Cs2CuPbF6 (Fm-3m, No. 225), at the lattice parameters of Cs2AgPbF6 by r2SCAN meta-GGA → magnetic moment 0.10 μB per atom
RhNiMg2 (P4/mmm) by r2SCAN meta-GGA → volume 14.2 A^3/atom
MgZnSi2O6 (I222, No. 23) by DFT (PBEsol) → volume 14.1 A^3/atom
CsKHgTe (F-43m, No. 216) by DFT (PBEsol) → B_0 15 GPa
MgHg3Se4 (Pm-3m, No. 221) by HSE06 hybrid DFT → polycrystalline shear wave velocity 1.595 km/s, Θ_D (elastic) 188.2 K
B2 RuAl (Pm-3m), -1% biaxial strain in the (110) plane by DFT-LDA → mean density of states in a window of roughly ±0.2 eV centred on E_F 0.743 states/eV per atom, avg. Fermi velocity v_F 5.877 10⁵ m/s, free-carrier plasma energy averaged over all directions 8.082 eV, ρ_0λ averaged over transport directions 5.434 10⁻¹⁶ Ω m², energy difference ΔE with respect to the unstrained lattice 3.798 meV atom⁻¹, average in-plane stress (σ_xx + σ_yy)/2 (tensile > 0) -4.689 GPa
Sr2PtCu3 (R-3m, No. 166), at the lattice parameters of Sr2PtPd3 by r2SCAN meta-GGA → average nearest-neighbor distance ⟨d_NN⟩ 2.920 angstrom, average distance from the Cu site to its 6 nearest neighbors 2.774 angstrom
WFe2 (Fd-3m, No. 227) by HSE06 hybrid DFT (remark: without LO-TO splitting) → ω_max(Γ) 442 1/cm
Ba2ZrTiN4 (P4mm) by r²SCAN+SOC → enthalpy of formation -1.53 eV/atom
Ca3BeN2O (P4/mmm) by DFT (PBEsol) → hole conductivity effective mass (directional harmonic mean) 0.697 m0
AlInV2O8 (C2/m, No. 12) by SCAN (remark: doubtful: it includes the strain energy of another functional's geometry) → enthalpy of formation -2.60 eV/atom
InAl2N3 (P3m1, No. 156) by DFT-LDA → volume 11.8 A^3/atom
W2RuNi (P4/mmm, No. 123) by WC → computed energy gap 0.00 eV
MgPb2SnSe4 (P2/m, No. 10) by HSE06 hybrid DFT → enthalpy of formation -0.71 eV/atom
SrCaMgP2 (Cmc21, No. 36) by r2SCAN meta-GGA → volume 24.9 A^3/atom
Ba2LaRuO6 (P-1), +1% biaxial strain in the (100) plane, other dimensions held by HSE06 hybrid DFT (remark: not the ground state) → largest local magnetic moment (spin contribution) 1.899 μ_B, energy difference ΔE with respect to the unstrained lattice 2.776 meV atom⁻¹, average in-plane stress (σ_xx + σ_yy)/2 (tensile > 0) 2.799 GPa [observed: unstrained Ba2LaRuO6 (P-1): ordered moment 1.96 μB (powder, for Ru, neutron diffraction)]